Calculations on intermetallic Ir3AgCu4 (Cm) with r2SCAN yield an average volume per atom of 13.5 Å^3/atom.
With r²SCAN+D3(BJ), we obtain for CTe2 (Pbcn) (at p = 2 GPa) an average volume per atom of 28.0 Å^3/atom.
Calculations on C6Cl4O2 (P21/c) (+4.5% biaxial strain in the (001) plane) with CHGNet 0.3.0+D3(BJ) (machine-learned potential) (remark: doubtful: it relaxed to a cell whose proportions differ from the given one's by over 8%) yield an average volume per atom of 16.6 Å^3/atom. Measurements on unstrained C6Cl4O2 (P21/c) find a volume of 17.01 Å³/atom (100 K, diffraction).
Calculations on Ba3Ni2O6 (I4/mmm) (-2.4% biaxial strain in the (100) plane) with PBEsol (remark: doubtful) yield an average volume per atom of 14.3 Å^3/atom.
Calculations on AgFO2 (C2221) with LDA yield an average volume per atom of 11.9 Å^3/atom.
Calculations on intermetallic AgCu8 (P-31m) with PET-OMat-S (machine-learned potential) yield an average volume per atom of 12.5 Å^3/atom.
With PET-OMat-S (machine-learned potential), we obtain for PdAu2Sn4 (R-3m) an average volume per atom of 23.7 Å^3/atom.
With PBEsol, we obtain for FGeO3PbTl (P-6m2) an average volume per atom of 19.4 Å^3/atom.
With HSE06, we obtain for the lead mercury zinc telluride PbHg2ZnTe4 (I-4) an average volume per atom of 36.6 Å^3/atom.
With MACE-MPA-0 (machine-learned potential), we obtain for intermetallic RhCo2Cu2Al5 (C2/m) an average volume per atom of 13.6 Å^3/atom.
Calculations on the strontium nickel zinc silicide SrNiZnSi (R3m) with r2SCAN yield an average volume per atom of 19.9 Å^3/atom.
With r²SCAN+D3(BJ), we obtain for the tantalum molybdenum selenide TaMo3Se8 (P-6m2) ((0001) biaxial strain, ε = -0.8%) an average volume per atom of 20.6 Å^3/atom.
With LDA, we obtain for the platinum gold antimonide PtAuSb2 (P-3m1) an average volume per atom of 21.9 Å^3/atom.
Calculations on the lead tin selenide Pb3SnSe4 (C2/m) (at p = 1 GPa) with MS0 yield an average volume per atom of 28.1 Å^3/atom.
Calculations on Sr2AsI (R-3m) with HSE06 yield an average volume per atom of 36.3 Å^3/atom.
With MACE-MPA-0 (machine-learned potential), we obtain for the scandium zirconium tin nitride ScZrSnN (P-6m2) an average volume per atom of 17.3 Å^3/atom.
With r2SCAN, we obtain for GeLaN2O2Y (P3m1) an average volume per atom of 17.0 Å^3/atom.
Calculations on rock-salt GeC (Fm-3m) with GAM yield an average volume per atom of 10.3 Å^3/atom.
With PET-OMat-S (machine-learned potential), we obtain for hexagonal AsRuZr an average volume per atom of 16.7 Å^3/atom.
Calculations on C12H18As2O5 (P1) (at p = 1.5 GPa) with rVV10 yield an average volume per atom of 8.7 Å^3/atom.
Calculations on intermetallic Cu3Sn (I4/mmm) with r2SCAN yield an average volume per atom of 14.0 Å^3/atom. Measurements on Cu3Sn (Cmcm) find a volume of 14.29 Å³/atom (293 K, diffraction).
Calculations on intermetallic Ta2V4FeIr (Pm) (uniaxially strained by -0.5% along [010]) with PET-OMat-S (machine-learned potential) yield an average volume per atom of 14.4 Å^3/atom.
With HSE06, we obtain for Ba2HfOS3 (Immm) ((001) biaxial strain, ε = +0.5%) an average volume per atom of 24.1 Å^3/atom.
With PBEsol, we obtain for Mn5Ir4 (I4/mmm) (at 3 GPa) (remark: not the ground state; doubtful) an average volume per atom of 12.6 Å^3/atom.